Simulation summary

CaLiBi in #139
functional: WC
volume: 27 A^3/atom

calcium hexafluorotitanate in #225
functional: DFT-r2SCAN
volume: 17 A^3/atom
measured: CaTiF6 (R-3m): volume = 16.99 Å³/atom (diffraction)

PtSe in #131
functional: HISS
volume: 21 A^3/atom

ceria (CeO₂)
functional: DFT-HSE06
volume: 13 A^3/atom
measured: volume = 13.20 Å³/atom (diffraction)